First-principles data

[TPSS] BaPdAgZn [R3m]: V/N = 25 Å³/atom
[r2SCAN meta-GGA] Y2Pt3PdAl2 [P3m1]: electronic DOS in a window of about ±0.2 eV centered on the Fermi energy = 0.517 states/eV per atom
[r2SCAN meta-GGA] NbTiC2 [P4/mmm]: room-temperature resistivity = 18 μΩ·cm
[HSE06 hybrid DFT] CuBC4N4 [P-43m]: lattice parameter a = 5.439 Å, theoretical density = 1.842 g/cm3, average nearest-neighbor distance = 1.277 Å; vs observed: a = 5.431 Å (X-ray diffraction), density 1.849 g/cm³ (from X-ray cell)
[r2SCAN meta-GGA] LaYInGa [P4mm]: room-temperature resistivity = 52 μΩ·cm
[GGA-PBEsol] Nb5Pb [Cmmm]: lowest optical-branch frequency at the BZ center (negative for an imaginary mode) = 81.28 cm⁻¹
[PET-MAD-S 1.6 (machine-learned potential)] Cs3KH3Br [Pmmm]: K0 = 11 GPa
[r2SCAN meta-GGA] Sr5CdO6 [C2/m] (remark: without LO-TO splitting): top zone-centre optical mode = 442 cm⁻¹
[TM] HfTi2SiC4 [P3m1], (0001) in-plane biaxial strain of -0.8%: V/N = 13 Å³/atom
[PET-OMat-S (machine-learned potential)] HfZrPdZn [P4mm]: K0 = 114 GPa
[PET-MAD-S 1.6 (machine-learned potential)] Al4NP2Bi [P-4m2]: lowest optical-branch frequency at the BZ center (negative for an imaginary mode) = 52.39 cm⁻¹
[r2SCAN-L] YCuPb5 [P4/mmm]: V/N = 28 Å³/atom
[SG4] Cu3Au-type Pd3Sn, (111) in-plane biaxial strain of +0.75%: V/N = 16 Å³/atom; vs observed: unstrained Pd3Sn (Pm-3m): volume 15.61 Å³/atom (diffraction)
[SOGGA11] MoAl5 [Amm2]: electronic DOS in a window of about ±0.2 eV centered on the Fermi energy = 0.473 states/eV per atom, Drude plasma energy ħω_p averaged over directions = 5.571 eV, (ρλ)_avg over directions = 11.22 10⁻¹⁶ Ω m²
[rev-vdW-DF2] HfNbW2C4 [Pmm2]: electronic DOS in a window of about ±0.2 eV centered on the Fermi energy = 0.391 states/eV per atom
[PET-MAD-S 1.6 (machine-learned potential)] TlHBr [Immm] (remark: doubtful: the cell is unstable against strain in DFT): GH = 3.53 GPa, E_Hill = 8.87 GPa, Poisson's ratio from the Hill-averaged bulk and shear moduli = 0.256, isotropic aggregate VP = 1.454 km s⁻¹, polycrystalline transverse sound velocity = 0.833 km s⁻¹, elastic Debye temperature θD = 87.69 K
[GGA-PBEsol] BeZn3S4 [P-43m]: mh* (harmonic average over directions) = 0.453 m0, GH = 40.47 GPa, E_Hill = 104.5 GPa, elastic tensor component C11 = 118.1 GPa, elastic tensor component C12 = 65.89 GPa
[HSE06 hybrid DFT] In4SnS3 [I4/mmm], with the lattice vectors of In4GeS3: calculated band gap = 0.0 eV
[GGA-PBEsol] Mg2NbAu3 [P4/mmm]: V/N = 17 Å³/atom
[rVV10] La2SeF2Cl2 [R-3m]: V/N = 23 Å³/atom
[r2SCAN meta-GGA] TaCo3S4 [P-43m] (remark: not the ground state; doubtful: the cells may be in different spin or electronic states, so their differences needn't come from the stated change; without LO-TO splitting): top zone-centre optical mode = 463 cm⁻¹
[r2SCAN meta-GGA] CdIn2GeN4 [I-42m]: theoretical density = 6.826 g/cm3, average nearest-neighbor distance = 1.992 Å, lattice parameter a = 4.970 Å, lattice constant c = 9.273 Å, mean distance d_avg of the 4 nearest atoms from the Cd site = 2.277 Å
[HSE06 hybrid DFT] SrIrGe2 [R-3m]: electronic DOS in a window of about ±0.2 eV centered on the Fermi energy = 0.508 states/eV per atom, avg. Fermi velocity vF = 4.924 10⁵ m/s, GH = 33.17 GPa, E_Hill = 88.15 GPa, elastic tensor component C11 = 182.2 GPa, elastic tensor component C12 = 97.33 GPa
[r2SCAN meta-GGA] ScAuIn5 [P4/mmm]: 300 K lattice-scattering resistivity in the basal plane = 25.76 μΩ·cm, phonon contribution to the c-axis resistivity at 300 K = 45.16 μΩ·cm, electron-phonon mass enhancement parameter λ = 0.778, electronic mean free path at T = 300 K = 5.180 nm
[r2SCAN+SOC] Nb2GeC MAX phase [P6_3/mmc]: V/N = 14 Å³/atom
[vdW-DF-cx] Ca2GeO4 [Pbam]: V/N = 12 Å³/atom; vs observed: Ca2GeO4 (Pnma): volume 14.46 Å³/atom (295 K, diffraction)
[GGA-PBEsol] Mg2PtZn [Fm-3m]: electronic DOS in a window of about ±0.2 eV centered on the Fermi energy = 0.298 states/eV per atom, avg. Fermi velocity vF = 10.87 10⁵ m/s, Drude plasma energy ħω_p averaged over directions = 7.746 eV, (ρλ)_avg over directions = 9.348 10⁻¹⁶ Ω m², basal-plane Drude plasma energy ħω_p = 7.740 eV, Drude plasma energy ħω_p along the c axis = 7.699 eV
[HSE06 hybrid DFT] V3W5 [Im-3m], +1.5% biaxial strain in the (110) plane, other dimensions held: calculated band gap = 0.0 eV
[r2SCAN meta-GGA] ordered Ba0.5Ca0.5VNiSb2 [C222]: theoretical density = 6.151 g/cm3, average nearest-neighbor distance = 2.781 Å, lattice parameter a = 6.057 Å, b-axis length = 12.98 Å, lattice constant c = 6.070 Å, mean nearest-neighbour (NN) distance of barium for a coordination number of 20 = 3.821 Å
[HSE06+D3(BJ)] N2Te3O2 [C2/c]: heat of formation = 0.3 eV atom⁻¹
[r2SCAN meta-GGA] ordered MgS0.4Te0.6 [I-4m2], +3.6% shear, axes [110] and [001]: energy difference ΔE with respect to the unstrained lattice = 2.479 meV/atom, shear component of the stress tensor = 0.769 GPa
[GGA-PBEsol] MgScRhSn [F-43m]: lowest optical-branch frequency at the BZ center (negative for an imaginary mode) = 62.41 cm⁻¹